rhombohedral TiBiSc2O6 (R32); PW91 (remark: doubtful); density of states within about 0.2 eV of the Fermi energy 0.257 states/eV per atom; spin polarization ratio near the Fermi energy 11.71 %
monoclinic Ga3AlO6 (Cm); PBE+D3; average electron effective mass 0.26 m₀
hcp Al (P63/mmc); SevenNet-0 (machine-learned potential); mean atomic volume 16.5 Å^3/atom; vs measured: Al (Fm-3m): volume = 16.60 Å³/atom (diffraction)
CuAu-ordered GaAlN2, -1% (001) biaxial strain; GW (G₀W₀@PBE); calculated energy gap 4.16 eV
cubic Zr4CN3 (Pm-3m); GGA-PBE; mean atomic volume 12.3 Å^3/atom
In3Al2P5 (I-4m2), -1% biaxial strain in the (001) plane; r2SCAN+D4; reciprocal of the direction-averaged inverse hole effective mass 0.276 m₀
trigonal LaScO3 (P3m1), same cell size and shape as LaLuO3; GW (G₀W₀@PBE); calculated energy gap 5.20 eV; vs measured: unstrained LaScO3 (Pnma): band gap = 6.0 eV (onset of optical conductivity)
C40 TaSi2 (P6222); r²SCAN; mean atomic volume 14.4 Å^3/atom; vs measured: volume = 14.47 Å³/atom (diffraction)
monoclinic LiPd2FeO4 (C2/m), +3% (010) biaxial strain; PET-OMat-S (machine-learned potential); mean atomic volume 11.7 Å^3/atom
tetragonal SnSi2 (I-4m2), same cell size and shape as GeSi2; MACE-MPA-0 (machine-learned potential); G_H 16.96 GPa; Hill Young's modulus E_H 48.99 GPa; elastic modulus C11 172.2 GPa; elastic modulus C12 122.5 GPa; elastic modulus C13 138.6 GPa; elastic modulus C33 164.0 GPa
rhombohedral Li2MgMn3O8 (R-3m); HSE; magnetic moment 0.64 μ_B/atom; vs measured: Li2MgMn3O8 (P4332): net moment = 0.643 μB/atom (roughly, at 1.8 K, by magnetisation measurements, on a polycrystal)
trigonal SiGe11 (P3m1); GGA-PBE; ΔH_f 0.02 eV atom⁻¹